{"formula": "antifluorite Rb2O", "sg": "Fm-3m", "case": "at 1.5 GPa", "xc": "WC", "average volume per atom [A^3/atom]": 23.8, "experiment": "Rb2O (Fm-3m) at ambient pressure: volume 25.52 Å³/atom (diffraction)"}
{"formula": "ordered Zn0.5Cd0.5S0.5Se0.25Te0.25", "sg": "Aem2", "xc": "PET-OMat-S (machine-learned potential)", "average volume per atom [A^3/atom]": 26.2}
{"formula": "ScGa2N3", "sg": "Amm2", "xc": "hybrid DFT (HSE06)", "average volume per atom [A^3/atom]": 11.8}
{"formula": "SmAgSe2", "sg": "R-3m", "xc": "PET-OMat-S (machine-learned potential)", "average volume per atom [A^3/atom]": 25.2}
{"formula": "Pt2B", "sg": "P6_3/mmc", "xc": "DFT (r2SCAN)", "average volume per atom [A^3/atom]": 12.8}
{"formula": "Bi2Au3La3AsH3", "sg": "R3", "xc": "DFT (PBEsol)", "average volume per atom [A^3/atom]": 20.2}
{"formula": "AgCrNb2", "sg": "P4/mmm", "xc": "DFT (r2SCAN)", "average volume per atom [A^3/atom]": 16.4}
{"formula": "Mg5CaAs4", "sg": "P-3m1", "xc": "DFT (PBEsol)", "average volume per atom [A^3/atom]": 22.0}
{"formula": "CoPuC2", "sg": "Amm2", "case": "+2.25% biaxial strain in the (001) plane", "xc": "DFT (PBEsol)", "average volume per atom [A^3/atom]": 12.0}
{"formula": "Mo3S4", "sg": "R-3", "case": "at 9 GPa", "xc": "SOGGA", "average volume per atom [A^3/atom]": 16.8, "experiment": "Mo3S4 (R-3) at ambient pressure: volume 18.99 Å³/atom (diffraction)"}
{"formula": "Nb2Zr2Si3", "sg": "C2/m", "xc": "HISS", "average volume per atom [A^3/atom]": 17.7}
{"formula": "YC", "sg": "F-43m", "xc": "HISS+SOC", "average volume per atom [A^3/atom]": 20.1}
{"formula": "Pt6PdRuGe4", "sg": "Pm", "xc": "DFT (PBEsol)", "average volume per atom [A^3/atom]": 14.9}
{"formula": "ordered GaP0.2As0.4Sb0.4", "sg": "I-4m2", "xc": "DFT (PBEsol)", "average volume per atom [A^3/atom]": 24.4}
{"formula": "RhVTa5Sb", "sg": "Pmm2", "xc": "DFT (PBEsol)", "average volume per atom [A^3/atom]": 16.9}
{"formula": "MnP-type PdGe", "sg": "Pnma", "xc": "DFT (PBEsol)", "average volume per atom [A^3/atom]": 15.8, "experiment": "volume 15.75 Å³/atom (diffraction)"}
{"formula": "AuPd3Ta4", "sg": "Pm", "xc": "hybrid DFT (HSE06)", "average volume per atom [A^3/atom]": 16.7}
{"formula": "La2Cu2O5", "sg": "Pbam", "case": "-0.8% biaxial strain in the (100) plane", "xc": "PET-MAD-S 1.6 (machine-learned potential)", "average volume per atom [A^3/atom]": 12.1, "experiment": "unstrained La2Cu2O5 (Pbam): volume 12.53 Å³/atom (diffraction)"}
{"formula": "AlAg8", "sg": "I4/mmm", "xc": "GFN1-xTB (tight binding)", "average volume per atom [A^3/atom]": 18.6}
{"formula": "Ba2SrLu4O9", "sg": "R32", "case": "at 20 GPa", "xc": "PET-OMat-S (machine-learned potential)", "average volume per atom [A^3/atom]": 14.0}
{"formula": "Lu3O", "sg": "P6_3/mcm", "case": "+1.6% biaxial strain in the (10-10) plane", "xc": "PET-OMat-S (machine-learned potential)", "average volume per atom [A^3/atom]": 22.1}
{"formula": "C11H8BrN3O", "sg": "P-1", "case": "at 3 GPa", "xc": "r2SCAN+D3(BJ)", "average volume per atom [A^3/atom]": 9.0, "experiment": "C11H8BrN3O (P-1) at ambient pressure: volume 10.80 Å³/atom (173 K, diffraction)"}
{"formula": "Ba2N6BrF", "sg": "Pm", "xc": "DFT (PBEsol)", "average volume per atom [A^3/atom]": 18.8}
{"formula": "Ag3Cu2Pd2", "sg": "Cm", "xc": "PET-OMAD-S (machine-learned potential)", "average volume per atom [A^3/atom]": 14.5}